Simulation summary

Formula & Symmetry & Case & experimental value & Functional & Result \\
\hline
KNiBr3 & P63/mmc & bands: r2scan, kelvin: 600 & - & r2SCAN+DMFT on the frontier bands at 600 K, paramagnetic & paramagnet's gap by DMFT on the frontier bands 3.4 eV; paramagnet's lasting local moment along one axis by DMFT on the frontier bands 2 μB; instantaneous local moment along one axis by DMFT on the frontier bands 1.99 μB \\
Sr2Fe2OSe2F2 & I4/mmm & - & - & r2SCAN meta-GGA & density 5.34 g/cm³ \\
In6TeO12 & R-3 & - & - & r2SCAN meta-GGA & energy of formation -1.7 eV per atom \\
KNaO & P4/nmm & - & - & r2SCAN meta-GGA & volume 17 Å³ per atom \\
Fr3AlCl6 & P42/m & - & - & DD-RSH-CAM with spin-orbit coupling & calculated band gap 7.6 eV \\
ZnTiB2O6 & C2/c & - & - & r2SCAN meta-GGA & net moment 0.0 μB per atom \\
TlFeF4 & P-62m & - & - & r2SCAN+U+rVV10 & net moment 0.0 μB per atom \\
CsAgMgI4 & I222 & - & - & r2SCAN+rVV10 & volume 43 Å³ per atom \\
Ti6InAlN2 & P4/mmm & - & - & r2SCAN meta-GGA & net moment 0.1 μB per atom \\
Sr2CrNpO6 & I4/m & - & - & r2SCAN+U & calculated band gap 1.0 eV \\
Fe5O8 & C2/m & - & - & r2SCAN meta-GGA & density 4.98 g/cm³; energy above competing phases 48 meV/atom; cohesive energy 5.12 eV/atom \\
Au2P3 & C2/m & - & volume 18.77 Å³/atom (diffraction) & r2SCAN meta-GGA & volume 19 Å³ per atom \\